Li2MgSiS4 [I-4, no. 82] (+1% biaxial strain parallel to (001)) was studied in r2SCAN meta-GGA, where its electron effective mass m* equals 0.49 mₑ.

SrMgLa2O5 [Immm] was studied in TASK (remark: doubtful), where its electron effective mass m* equals 1.15 mₑ.

K2LaNb5O15 [P4/mbm, no. 127] (-2.4% biaxial strain parallel to (001)) was studied in r2SCAN meta-GGA, where its electron effective mass m* equals 0.73 mₑ.

Within rVV10, PbAt2 [R-3m, no. 166] is found to have an electron effective mass m* of 0.19 mₑ.

Within vdW-DF3-opt2, Cs4CdAs2 [R-3m, no. 166] is found to have an electron effective mass m* of 0.26 mₑ.

Within DFT (PBEsol), wurtz-stannite Cu2HgSiS4 is found to have an electron effective mass m* of 0.15 mₑ.

Within WC, InAlS3 [R3c, no. 161] is found to have an electron effective mass m* of 0.14 mₑ.

Mg3ZnPb2S4Se2 [P1] (on the lattice of Mg3ZnCd2S4Se2) was studied in PBEsol+U, where its electron effective mass m* equals 0.79 mₑ.

C4Cl6Ge2O4Ru [P21/c] was studied in rVV10 (remark: doubtful), where its electron effective mass m* equals 4.16 mₑ.

Within r2SCAN meta-GGA, Rb2LaInTe4 [P2/m, no. 10] (remark: doubtful) is found to have an electron effective mass m* of 0.16 mₑ.

La3TiO4Cl5 [Pnma, no. 62] (-2% biaxial strain parallel to (100)) was studied in HSE06 hybrid DFT, where its electron effective mass m* equals 2.00 mₑ.

Ca6HfS8 [Fm-3m] (-1.5% uniaxial strain along [111]) was studied in r2SCAN meta-GGA, where its electron effective mass m* equals 0.56 mₑ.

Within DFT-LDA, C10H16N2O2 [P-1] (at 1 GPa) (remark: doubtful) is found to have an electron effective mass m* of 2.34 mₑ.

Within AM05, hexagonal ZnTe [P63mc, no. 186] (uniaxial strain ε = +1% along [11-20]) is found to have an electron effective mass m* of 0.09 mₑ. In experiments on unstrained ZnTe (F-43m), the electron mass is 0.13 m_e.

Within HSE06 hybrid DFT, β-CuCNS [P63mc, no. 186] (under +2.25% shear between [0001] and [11-20]) is found to have an electron effective mass m* of 0.79 mₑ.

Within DFT (PBEsol), Pb3Zn3Se5Te [P3m1, no. 156] is found to have an electron effective mass m* of 0.47 mₑ.

ScAgO2 [P3m1, no. 156] was studied in MS-PBEl, where its electron effective mass m* equals 0.42 mₑ.

Within optB88-vdW, CS2 [P42/mnm] (remark: doubtful) is found to have an electron effective mass m* of 1.13 mₑ.

NiAg2Mn2O6 [R3, no. 146] (at p = 4 GPa) was studied in r2SCAN meta-GGA, where its electron effective mass m* equals 1.20 mₑ.

Within r2SCAN meta-GGA, Cu2CdGeSeS3 [P1, no. 1] is found to have an electron effective mass m* of 0.12 mₑ.

Within rVV10, C7H8S [P21] is found to have an electron effective mass m* of 1.35 mₑ.

Within r2SCAN meta-GGA, Fr8ZrSnTe8 [Amm2, no. 38] is found to have an electron effective mass m* of 0.77 mₑ.

HfO2 [Pca21, no. 29] (uniaxially strained by -2.25% along [001], zero transverse strain) was studied in HSE06 hybrid DFT, where its electron effective mass m* equals 1.59 mₑ.

Within GLLB-SC, Ga2TeSe4 [I4/m] (+2% uniaxial strain along [001]) is found to have an electron effective mass m* of 0.26 mₑ.